Computed values

intermetallic LaY4 in I4/m by DFT-r2SCAN (remark: doubtful) -> ρ_ph(300 K) in the ab plane 235.5 μΩ-cm, phonon contribution to the c-axis resistivity at 300 K 147.5 μΩ-cm, λ_e-ph 1.388, electron mean free path at 300 K 0.909 nm
Y2NO in R-3m, on the lattice of Sc2NO by DFT-r2SCAN -> ρ_ph(300 K) in the ab plane 6.605 μΩ-cm, phonon contribution to the c-axis resistivity at 300 K 6.522 μΩ-cm, λ_e-ph 0.323, electron mean free path at 300 K 16.84 nm
anti-rutile Ti2N by DFT-PBEsol -> ρ_ph(300 K) in the ab plane 32.16 μΩ-cm, phonon contribution to the c-axis resistivity at 300 K 12.30 μΩ-cm, λ_e-ph 0.317, electron mean free path at 300 K 6.335 nm
CaHfSb (calcium hafnium antimonide) in P4/nmm by DFT-r2SCAN -> ρ_ph(300 K) in the ab plane 17.73 μΩ-cm, phonon contribution to the c-axis resistivity at 300 K 232.6 μΩ-cm, λ_e-ph 0.176, electron mean free path at 300 K 17.61 nm
V2CGe in P63/mmc by DFT-r2SCAN -> ρ_ph(300 K) in the ab plane 28.48 μΩ-cm, phonon contribution to the c-axis resistivity at 300 K 31.30 μΩ-cm, λ_e-ph 0.490, electron mean free path at 300 K 4.529 nm; vs measured: resistivity = 36 μΩ cm (300 K), resistivity = 21 μΩ cm (295 K)
CaAu2GaGe (calcium gold gallium germanide) in I4mm, on the lattice of CaRh2GaGe by DFT-PBEsol -> ρ_ph(300 K) in the ab plane 22.13 μΩ-cm, phonon contribution to the c-axis resistivity at 300 K 16.48 μΩ-cm, λ_e-ph 0.546, electron mean free path at 300 K 6.380 nm
HfTi2B6 in P6/mmm by DFT-PBEsol -> ρ_ph(300 K) in the ab plane 5.649 μΩ-cm, phonon contribution to the c-axis resistivity at 300 K 7.310 μΩ-cm, λ_e-ph 0.109, electron mean free path at 300 K 39.80 nm
trigonal BaSi2 in P-3m1, +0.75% biaxial strain in the (0001) plane by DFT-PBEsol -> ρ_ph(300 K) in the ab plane 23.73 μΩ-cm, phonon contribution to the c-axis resistivity at 300 K 44.90 μΩ-cm, λ_e-ph 0.448, electron mean free path at 300 K 7.283 nm